We ran PBEsol on the (0 1 0) face of TaAsP in C2/m (t_film = 8.3 Å) and found that its surface energy is 2.03 J/m2.
When the (0001) face of beta-tin nitride in P6_3/m (t_film = 6.9 Å) is calculated with rev-vdW-DF2, the calculated smallest direct gap is 0.298 eV. Experiment gives bulk Sn3N4 (γ, spinel, Fd-3m) a band gap of 1.6 eV (direct, approximate).
We ran PBEsol on a neutral Zr vacancy (8-fold site) in HfZr2TiO8 in I-4 (24-atom cell) and found that its mean outward shift of the defect site's first shell of neighbours is 0.209 Å and its largest shift of a host atom is 0.476 Å.
When the (001) surface of FePtSi2 in P21 (4.7 Å film) is calculated with rev-vdW-DF2 (remark: doubtful: the gap is so narrow that the bands may be crossed or inverted), the calculated smallest direct gap is 0.256 eV.
We ran MS2 on In5P3Sb2 in Cm (remark: doubtful: it includes the strain energy of another functional's geometry) and found that its energy of formation is -0.15 eV/atom.
When alpha-titanium(III) oxide is calculated with PET-OMat-S (machine-learned potential), the volume is 10.6 Å³/atom. In the lab, Ti2O3 (R-3c) shows a volume of 10.53 Å³/atom (diffraction).
When Ta2AsP in Imm2 is calculated with SevenNet-0 (machine-learned potential), the volume is 16.9 Å³/atom.
We ran HSE06@PBE on the Ga_Al^{×} defect (site 1 of 3) in InGa2Al3N6 in P3m1 (cell size N_atoms = 36) and found that its calculated widest gap near the Fermi level is 2.366 eV and its calculated gap between filled and empty levels is 2.366 eV.
When a (11-20) thin film of Si3C (~8 Å thick) is calculated with PBEsol, the calculated band gap is 0.00 eV.
We ran PBE+D3(BJ) on NbWSe2S2 in P3m1 and found that its density of states within about 0.4 eV of the Fermi level is 0.385 states/eV per atom.
When the V_S^{×} defect in PbSnSSe in Pmm2 (cell size N_atoms = 32) is calculated with r²SCAN, the mean outward shift of the defect site's first shell of neighbours is -0.135 Å and the largest shift of a host atom is 0.716 Å.
When Cd4SeSTe2 in Pm is calculated with PBEsol, the volume is 30.3 Å³/atom.
We ran PBEsol on Co6Pd in C2/m and found that its shortest distance between two atoms is 2.392 Å.
When the (0 0 1) face of baddeleyite (zirconia) (t_film = 5.3 Å) is calculated with HSE06@PBE, the calculated band gap is 5.82 eV. As measured, bulk ZrO2 (P21/c) has a band gap of 5.5 eV.
When the (1 0 0) face of LaNi2Ge2 in I4/mmm (t_film = 8.3 Å) is calculated with r²SCAN (remark: doubtful: it includes the strain energy of another functional's geometry), the surface energy is 1.33 J/m2.
We ran PBEsol on CoCuAl in F-43m and found that its density of states within about 0.4 eV of the Fermi level is 1.084 states/eV per atom and its largest spin moment on one atom is 0.000 μB.